Calculated properties

When Sn2Te5 [C2/m] is calculated with r2SCAN+rVV10, the bulk modulus is 20 GPa. When hexagonal La<sub>12</sub>Ni<sub>23</sub>Rh<sub>36</sub>Cu [P-6m2] is calculated with r2SCAN meta-GGA, the bulk modulus is 175 GPa. We ran r2SCAN meta-GGA on Al3BC [P63cm] and found that its bulk modulus is 152 GPa. When orthorhombic BaAg<sub>3</sub>Te<sub>3</sub> [Immm] is calculated with r2SCAN+rVV10, the bulk modulus is 34 GPa. We ran r2SCAN meta-GGA on monoclinic Ti<sub>6</sub>O<sub>7</sub> [C2/m] and found that its bulk modulus is 212 GPa. When orthorhombic Sc<sub>2</sub>W<sub>3</sub>O<sub>12</sub> is calculated with r2SCAN meta-GGA, the bulk modulus is 35 GPa. When tetragonal HgBeSe<sub>2</sub> [I-42d] is calculated with r2SCAN meta-GGA, the bulk modulus is 63 GPa. When trigonal MoAlSi [P3<sub>2</sub>12] is calculated with r2SCAN meta-GGA, the bulk modulus is 190 GPa. When cubic SnS<sub>2</sub> [Fd-3m] is calculated with r2SCAN meta-GGA, the bulk modulus is 45 GPa. In the lab, SnS2 (berndtite, P-3m1) shows a bulk modulus of 29 GPa (single crystal, linear P-V fit to 5 GPa, static compression). We ran r2SCAN+U on cubic Y2O3 [Ia-3] and found that its bulk modulus is 149 GPa. When it is measured, the bulk modulus is 147 GPa (C-type cubic bixbyite, powder, high-pressure XRD). When HfTiZnN [P63mc] is calculated with r2SCAN meta-GGA, the bulk modulus is 150 GPa. When Sr2Pt4Si2As [I-4m2] is calculated with r2SCAN meta-GGA, the bulk modulus is 114 GPa. We ran r2SCAN meta-GGA on tetragonal Ca<sub>8</sub>La [I4/mmm] and found that its bulk modulus is 19 GPa. We ran DFT (PBEsol) on monoclinic CrP<sub>4</sub> [C2/c] and found that its bulk modulus is 139 GPa. Experimentally, it has a bulk modulus of 132.3 GPa (powder, X-ray diffraction in a diamond anvil cell). We ran r2SCAN meta-GGA on monoclinic Cu<sub>2</sub>HfSe<sub>3</sub> [C2/m] and found that its bulk modulus is 54 GPa. When monoclinic Na<sub>2</sub>ZnGeO<sub>4</sub> [Pc] is calculated with r2SCAN+rVV10, the bulk modulus is 79 GPa. We ran r2SCAN+U on inverse spinel FeGa<sub>2</sub>O<sub>4</sub> [Imma] and found that its bulk modulus is 201 GPa. When IrGa2 [Fm-3m] is calculated with r2SCAN meta-GGA, the bulk modulus is 153 GPa. We ran r2SCAN meta-GGA on orthorhombic Cs<sub>2</sub>ZnZrSe<sub>4</sub> [Fddd] and found that its bulk modulus is 14 GPa. When tetragonal Ga<sub>4</sub>SnSb<sub>2</sub>Se [I-4] is calculated with r2SCAN meta-GGA, the bulk modulus is 51 GPa. When cubic V<sub>6</sub>AuSi [Pm-3] is calculated with r2SCAN+rVV10, the bulk modulus is 210 GPa. We ran r2SCAN+rVV10 on monoclinic GeAs and found that its bulk modulus is 34 GPa. We ran r2SCAN+D4 on 1T-TiTe2 [P-3m1] and found that its bulk modulus is 27 GPa. Measurements on it find a bulk modulus of 28.6 GPa (1T, CdI2-type trigonal, powder, high-pressure synchrotron XRD). When monoclinic Ni<sub>13</sub>In<sub>9</sub> [C2/m] is calculated with r2SCAN meta-GGA, the bulk modulus is 141 GPa. We ran r2SCAN meta-GGA on CsGaTe2 [I-42d] (no spin) and found that its bulk modulus is 20 GPa. When hexagonal ThNi<sub>4</sub>B [P6/mmm] is calculated with r2SCAN meta-GGA, the bulk modulus is 180 GPa. We ran r2SCAN+rVV10 on tetragonal Ba<sub>4</sub>Zr<sub>3</sub>TiO<sub>12</sub> [P4/mmm] and found that its bulk modulus is 170 GPa. When beta-FeB [Pnma] is calculated with r2SCAN meta-GGA, the bulk modulus is 238 GPa. Experimentally, it has a bulk modulus of 248 GPa (powder, X-ray diffraction in a diamond anvil cell to 24 GPa). When monoclinic ZnAs<sub>2</sub> is calculated with r2SCAN+rVV10, the bulk modulus is 63 GPa. Measurements on it find a bulk modulus of 56 GPa. When orthorhombic La<sub>3</sub>Ni<sub>2</sub>Si<sub>3</sub> [Cmcm] is calculated with r2SCAN meta-GGA, the bulk modulus is 81 GPa. When rhombohedral KUBr<sub>6</sub> [R-3] is calculated with r2SCAN+rVV10, the bulk modulus is 13 GPa. When rhombohedral Sc<sub>2</sub>AsSe [R-3m] is calculated with DFT (PBEsol), the bulk modulus is 90 GPa.